First-principles data

GGA-PBEsol gives LaSn2Pb in P4/mmm a volume of 27.4 Å³ per atom.
PET-MAD-S 1.6 (machine-learned potential) predicts that vacancy-ordered double perovskite Cs2PtCl6 in Fm-3m has a volume of 30.7 Å³ per atom. Experimentally, it has a volume of 29.35 Å³/atom (diffraction).
PBE+D3 predicts that CdI2 in R-3m has a volume of 36.4 Å³ per atom. When CdI2 (P3m1) is measured, the volume is 35.47 Å³/atom (diffraction).
PW91 predicts that rock-salt SrTe in Fm-3m has a volume of 37.8 Å³ per atom.
PET-OMAD-S (machine-learned potential) predicts that AgGaTe2 in I-42d has a volume of 30.0 Å³ per atom. Experimentally, AgGaTe2 (I-42d) has a volume of 29.51 Å³/atom (diffraction).
GGA-PBE predicts that ordered Mg0.75Zn0.25O in I4/mmm ((001) in-plane biaxial strain of +1.2%) has a volume of 9.9 Å³ per atom.
DFT-LDA predicts that Li in Im-3m ((001) in-plane biaxial strain of +0.8%) has a volume of 18.8 Å³ per atom. As measured, unstrained Li (Im-3m) has a volume of 21.05 Å³/atom (20 K, diffraction).
revTPSS predicts that CaZn2As2 in P-3m1 has a volume of 20.5 Å³ per atom. Experimentally, it has a volume of 21.03 Å³/atom (diffraction).
r2SCAN meta-GGA gives Ni3N in P6322 a volume of 9.6 Å³ per atom.
MACE-MPA-0 (machine-learned potential) gives rock-salt ScSb in Fm-3m (P = 3 GPa) a volume of 24.5 Å³ per atom. In the lab, ScSb (Fm-3m) at ambient pressure shows a volume of 25.05 Å³/atom (diffraction).
PBE+D3(BJ) predicts that fcc Al ((110) in-plane biaxial strain of -1%) (remark: doubtful: the k-mesh, or the interpolation on it, may be too coarse) has a volume of 15.7 Å³ per atom. Experimentally, unstrained Al (Fm-3m) has a volume of 16.41 Å³/atom (diffraction).
r2SCAN meta-GGA predicts that WC-type MoC has a volume of 10.3 Å³ per atom.